Formula; Space group; Theory; Remark; Result; experiment
Ir1 Nb1; P4/mmm, #123; revPBE+D3; -; "lattice constant a 2.826 Å; cell parameter along the c axis 3.841 Å"; a = 2.848, c = 3.863 Å (diffraction)
N5 Ta3; Cmcm, #63; rev-vdW-DF2; -; "lattice constant a 3.889 Å; cell parameter along the b axis 10.279 Å; cell parameter along the c axis 10.299 Å"; a = 3.886, b = 10.212, c = 10.262 Å (diffraction, on the paper's own axes)
In1 K1 Se2; C2/c, #15; rVV10; it relaxed far from the starting structure; "lattice constant a 11.610 Å; cell parameter along the b axis 11.577 Å; cell parameter along the c axis 15.670 Å; unit cell parameter beta 99.87 °"; -
1T-ZrS2; P-3m1, #164; DFT-r2SCAN; -; "lattice constant a 3.691 Å; cell parameter along the c axis 6.098 Å"; a = 3.662, c = 5.813 Å (octahedral coordination)
δ-HfN; -; rVV10; -; lattice constant a 4.581 Å; a = 4.52 Å (fcc)
Cs2 Ge3 Se8 Zn1; P2_12_12_1, #19; B3LYP; it relaxed far from the starting structure; "lattice constant a 7.789 Å; cell parameter along the b axis 14.465 Å; cell parameter along the c axis 18.246 Å"; a = 7.576, b = 12.619, c = 17.654 Å (293 K, diffraction, on the paper's own axes)
corundum-type V2O3; R-3c, #167; PBE0; -; "lattice constant a 5.016 Å; cell parameter along the c axis 13.857 Å"; a = 4.95, c = 14 Å (corundum)
inverse spinel CuFe2O4; Imma, #74; r2SCANh; -; "lattice constant a 5.784 Å; cell parameter along the b axis 5.742 Å; cell parameter along the c axis 8.809 Å"; -
yttrium iron garnet (Y3Fe5O12); -; BEEF-vdW; -; lattice constant a 12.483 Å; a = 12.376 Å (garnet, 0 K)
Ag2 Cr1 O4; Pnma, #62; revTPSS; -; "lattice constant a 10.043 Å; cell parameter along the b axis 7.001 Å; cell parameter along the c axis 5.430 Å"; a = 10.063, b = 7.029, c = 5.54 Å (on the paper's own axes)
Ag1 Te2 Tl1; I-4m2, #119; MS2; -; "lattice constant a 3.351 Å; cell parameter along the c axis 19.642 Å"; a = 3.92, c = 15.22 Å (298 K)
CdCl2-type MnCl2; -; LAK; -; "lattice constant a 3.741 Å; cell parameter along the c axis 17.454 Å"; a = 3.686 Å (CdCl2 type)
CaF2-type CoSi2; -; B3LYP; -; lattice constant a 5.356 Å; a = 5.37 Å (CaF2 type)
Sr-åkermanite (Sr2MgSi2O7); P-42_1m, #113; rVV10; -; "lattice constant a 8.071 Å; cell parameter along the c axis 5.204 Å"; a = 8.011, c = 5.164 Å (293 K, diffraction)
O6 Rb1 Te2 Y1; Pnma, #62; r2SCAN+rVV10; -; "lattice constant a 13.610 Å; cell parameter along the b axis 6.070 Å; cell parameter along the c axis 8.387 Å"; a = 13.728, b = 6.041, c = 8.632 Å (298 K, diffraction, on the paper's own axes)
O11 Pb2 Se2 V2; P-1, #2; DFT-r2SCAN; -; "lattice constant a 6.860 Å; cell parameter along the c axis 9.868 Å; unit-cell parameter α 96.61 °; unit cell parameter beta 93.51 °; interaxial angle gamma 95.53 °"; -
B3 Ba6 S12 Sb1; P2_1/c, #14; HSEsol; -; "lattice constant a 12.807 Å; cell parameter along the b axis 20.922 Å; cell parameter along the c axis 8.343 Å; unit cell parameter beta 101.73 °"; -
Ag1 Zr2; I4/mmm, #139; r2SCAN+D4; -; "lattice constant a 3.251 Å; cell parameter along the c axis 12.019 Å"; a = 3.253 Å (C11b)
orthorhombic As2O5; -; SCAN; -; "lattice constant a 4.638 Å; cell parameter along the b axis 8.405 Å; cell parameter along the c axis 8.727 Å"; a = 4.626, b = 8.45, c = 8.646 Å (diffraction, on the paper's own axes)
NaInO2; R-3m; optB86b-vdW; -; "lattice constant a 3.257 Å; cell parameter along the c axis 16.383 Å"; a = 3.235, c = 16.35 Å (CsCl2I type)
Cs1 La1 O12 P4; P2_1, #4; vdW-DF2; -; "lattice constant a 7.372 Å; cell parameter along the b axis 9.477 Å; cell parameter along the c axis 8.990 Å; unit cell parameter beta 99.52 °"; -
AlB2-type MnB2; -; DFT-r2SCAN; -; "lattice constant a 3.005 Å; cell parameter along the c axis 3.021 Å"; a = 3.009, c = 3.037 Å (hexagonal)
full-Heusler Pd2HfGa; -; MS2; -; lattice constant a 6.337 Å; -
B4 O7 Pb1; Pmn2_1, #31; rev-vdW-DF2; -; "lattice constant a 10.881 Å; cell parameter along the b axis 4.472 Å; cell parameter along the c axis 4.264 Å"; a = 10.86, b = 4.463, c = 4.251 Å (293 K, diffraction, on the paper's own axes)
half-Heusler MnNiSb; -; r2SCAN+rVV10; -; lattice constant a 5.865 Å; a = 5.945 Å (295 K, powder X-ray diffraction)
orthorhombic YFeO3; Pnma, #62; vdW-DF3-opt2; -; "lattice constant a 5.625 Å; cell parameter along the b axis 7.556 Å; cell parameter along the c axis 5.245 Å"; a = 5.594, b = 7.612, c = 5.281 Å (orthorhombic perovskite, powder, 300 K, Pnma setting, XRD Rietveld refinement, on the paper's own axes)
olivine-type Mg2GeSe4; -; r2SCAN-L; -; "lattice constant a 13.464 Å; cell parameter along the b axis 7.822 Å; cell parameter along the c axis 6.331 Å"; -
AlN; F-43m; PBE+D3; -; lattice constant a 4.372 Å; a = 4.38 Å (zincblende, metastable polytype)
Nd10 O1 Se14; I4_1/acd, #142; HSE06+D3; -; "lattice constant a 15.424 Å; cell parameter along the c axis 20.401 Å"; a = 15.598, c = 20.629 Å (293 K, diffraction)
CaCl2-type CaBr2; Pnnm, #58; LAK; -; "lattice constant a 6.543 Å; cell parameter along the b axis 6.978 Å; cell parameter along the c axis 4.333 Å"; a = 6.584, b = 6.871, c = 4.342 Å (diffraction, on the paper's own axes)
KB3O5; P21/c; BLYP; -; "lattice constant a 9.674 Å; cell parameter along the b axis 6.765 Å; cell parameter along the c axis 21.506 Å; unit cell parameter beta 93.92 °"; -
Na2 S6 Sn2 Zn1; Fdd2, #43; revPBE+D3; -; "lattice constant a 12.914 Å; cell parameter along the b axis 23.168 Å; cell parameter along the c axis 7.153 Å"; a = 12.951, b = 23.58, c = 7.285 Å (293 K, diffraction, on the paper's own axes)